- Sc2NbVSi2 (space group P-4m2): optB88-vdW (remark: doubtful) largest local magnetic moment (spin contribution) 0.158 μ_B, excess enthalpy over a mechanical mixture of P4/nmm ScNbSi and P4/nmm ScVSi 0.774 meV/atom
- rhombohedral lithium rhenium chloride (Li2ReCl6) (space group No. 148): hybrid DFT (HSE06) largest local magnetic moment (spin contribution) 2.141 μ_B
- CaRuO4F (space group C2/m): HISS largest local magnetic moment (spin contribution) 0.457 μ_B
- Cs2MoOF5 (space group I4mm), -3.6% biaxial strain in the (001) plane, other dimensions held: DFT (r2SCAN) largest local magnetic moment (spin contribution) 0.532 μ_B, ΔE vs. the undeformed cell 7.231 meV/atom, average in-plane stress (tensile positive) -1.670 GPa
- tetragonal copper iron iodide (Cu2FeI4) (space group No. 121): r2SCAN+rVV10 largest local magnetic moment (spin contribution) 3.440 μ_B
- trigonal titanium palladium telluride (TiPdTe4) (space group No. 164), at the lattice parameters of PtPdTe4: hybrid DFT (HSE06) largest local magnetic moment (spin contribution) 0.498 μ_B
- tetragonal europium carbide (EuC2) (space group No. 139), ε_biax = +2% in the (001) plane: DFT (PBEsol) largest local magnetic moment (spin contribution) 6.520 μ_B, ΔE vs. the undeformed cell 6.087 meV/atom, average in-plane stress (tensile positive) 2.989 GPa
- trigonal lanthanum manganese bismuth oxide (LaMnBiO6) (space group No. 149): DFT (r2SCAN) (remark: not the ground state) largest local magnetic moment (spin contribution) 2.622 μ_B
- Ba2V3O9 (space group P21): BEEF-vdW largest local magnetic moment (spin contribution) 0.936 μ_B
- NaOsO3 (space group R-3c): DFT (PBEsol) largest local magnetic moment (spin contribution) 0.692 μ_B; vs experimental value: NaOsO3 (perovskite, Pnma): ordered moment 1 μB (for Os)
- monoclinic GeCu2O4 (space group No. 15), +2.4% uniaxial strain parallel to [100]: DFT (r2SCAN) largest local magnetic moment (spin contribution) 0.689 μ_B, ΔE vs. the undeformed cell 4.909 meV/atom, uniaxial normal stress (compression negative) 6.099 GPa; vs experimental value: unstrained GeCu2O4 (I41/amd): ordered moment 0.89 μB (for Cu, 2 K, neutron powder diffraction)
- rhombohedral nickel lead fluoride (NiPbF6) (space group No. 148): DFT (PBEsol) largest local magnetic moment (spin contribution) 1.637 μ_B